r2SCAN meta-GGA predicts that MnNb (Pm-3m) (remark: without LO-TO splitting) has a highest Γ-point phonon frequency of 244 cm⁻¹.
DFT (PBEsol) gives AlO3Sb (R3m) (remark: without LO-TO splitting) a highest Γ-point phonon frequency of 688 cm⁻¹.
In the lab, CdAl2S4 (I-4) shows a highest zone-centre phonon of 449 cm⁻¹ (single crystal, Raman scattering). N12 predicts that CdAl2S4 (P-42m) (remark: without LO-TO splitting) has a highest Γ-point phonon frequency of 474 cm⁻¹.
r2SCAN meta-GGA predicts that Cs2PbS2O8 (R-3m) (remark: without LO-TO splitting) has a highest Γ-point phonon frequency of 1158 cm⁻¹.
DFT (PBEsol) gives GeMoN4Na2 (I-4) (-0.8% uniaxial strain parallel to [001]) (remark: without LO-TO splitting) a highest Γ-point phonon frequency of 960 cm⁻¹.
r2SCAN meta-GGA predicts that fluorite-type nickel disilicide (shear strain of +6.75% between the [110] and [001] directions) (remark: without LO-TO splitting) has a highest Γ-point phonon frequency of 358 cm⁻¹.
r2SCAN meta-GGA predicts that BiMgPSn (I212121) (remark: without LO-TO splitting) has a highest Γ-point phonon frequency of 332 cm⁻¹.
PET-OMat-S (machine-learned potential) predicts that Sb2GaP3 (R3) (on the lattice of In2GaP3) (remark: without LO-TO splitting) has a highest Γ-point phonon frequency of 359 cm⁻¹.
r2SCAN meta-GGA gives AsGaIn2N2 (P3m1) (remark: without LO-TO splitting) a highest Γ-point phonon frequency of 597 cm⁻¹.
BEEF-vdW predicts that ordered Na1.5Li0.5Se (P-4m2) (remark: doubtful: the result may have an error that comes from the set-up or the analysis; without LO-TO splitting) has a highest Γ-point phonon frequency of 192 cm⁻¹.
r2SCAN meta-GGA predicts that Na4LiI5 (R-3m) (remark: without LO-TO splitting) has a highest Γ-point phonon frequency of 248 cm⁻¹.
DFT (PBEsol) gives AgAuPd (I4mm) (remark: without LO-TO splitting) a highest Γ-point phonon frequency of 184 cm⁻¹.
HISS predicts that CoInSc2 (P4/mmm) (under biaxial strain of -1.5% in the (100) plane, other dimensions fixed) (remark: without LO-TO splitting) has a highest Γ-point phonon frequency of 281 cm⁻¹.
GAM gives Al3GaP2Sb2 (R3m) (shear strain of +3.6% between the [11-20] and [1-100] directions) (remark: without LO-TO splitting) a highest Γ-point phonon frequency of 422 cm⁻¹.
r2SCAN meta-GGA predicts that BiGaMg2O6 (R3) (under biaxial strain of -4.5% in the (10-10) plane, other dimensions fixed) (remark: without LO-TO splitting) has a highest Γ-point phonon frequency of 727 cm⁻¹.
vdW-DF2 gives TiAl3-type InPd3 (I4/mmm) (pressure: 7.5 GPa) (remark: without LO-TO splitting) a highest Γ-point phonon frequency of 190 cm⁻¹.
AM05 predicts that NaHTe (P21/m) (remark: without LO-TO splitting) has a highest Γ-point phonon frequency of 1933 cm⁻¹.
Measurements on MgO (Fm-3m) find a highest zone-centre phonon of 396 cm⁻¹ (rocksalt, single crystal, 300 K, infrared spectroscopic ellipsometry). DFT (PBEsol) predicts that MgO (Fm-3m) (remark: without LO-TO splitting) has a highest Γ-point phonon frequency of 386 cm⁻¹.
r2SCAN meta-GGA gives Cu2MnSe3SnTe (Cm) (remark: without LO-TO splitting) a highest Γ-point phonon frequency of 222 cm⁻¹.
r2SCAN meta-GGA gives BaGe3SnSr3 (Pmm2) (remark: without LO-TO splitting) a highest Γ-point phonon frequency of 180 cm⁻¹.
DFT (PBEsol) gives BeHg7SSe7 (P3m1) (remark: without LO-TO splitting) a highest Γ-point phonon frequency of 504 cm⁻¹.
r2SCAN meta-GGA gives AuBi3Fe (P21/m) (remark: without LO-TO splitting) a highest Γ-point phonon frequency of 242 cm⁻¹.
DFT (PBEsol) gives ordered Mg0.5Zn0.5O (Cmmm) (pressure: 1.5 GPa) (remark: without LO-TO splitting) a highest Γ-point phonon frequency of 604 cm⁻¹.
DFT (PBEsol) predicts that HfIn2O6Zn (R3) (same cell size and shape as ZnIn2GeO6) (remark: without LO-TO splitting) has a highest Γ-point phonon frequency of 717 cm⁻¹.
PET-OMat-S (machine-learned potential) gives BeCdS4Zn2 (P3m1) (remark: without LO-TO splitting) a highest Γ-point phonon frequency of 574 cm⁻¹.
r2SCAN+D3(BJ) gives Hf5S3Se5Te2 (P3m1) (+1.5% (0001) biaxial strain) (remark: without LO-TO splitting) a highest Γ-point phonon frequency of 302 cm⁻¹.
WC gives CaLiSb (I4/mmm) (remark: without LO-TO splitting) a highest Γ-point phonon frequency of 326 cm⁻¹.
rev-vdW-DF2 gives tetradymite Bi2STe2 (remark: without LO-TO splitting) a highest Γ-point phonon frequency of 190 cm⁻¹.
r2SCAN meta-GGA gives FeB (iron monoboride) (P-6m2) (remark: without LO-TO splitting) a highest Γ-point phonon frequency of 634 cm⁻¹.
DFT (PBEsol) predicts that BiGe2Sr (P4/mmm) (remark: without LO-TO splitting) has a highest Γ-point phonon frequency of 163 cm⁻¹.
MACE-MPA-0 (machine-learned potential) predicts that Be3CdS3Se (Pmm2) (-1.5% uniaxial strain parallel to [100]) (remark: without LO-TO splitting) has a highest Γ-point phonon frequency of 578 cm⁻¹.
HSE06 hybrid DFT predicts that MgO4Te (I-4) (remark: without LO-TO splitting) has a highest Γ-point phonon frequency of 904 cm⁻¹.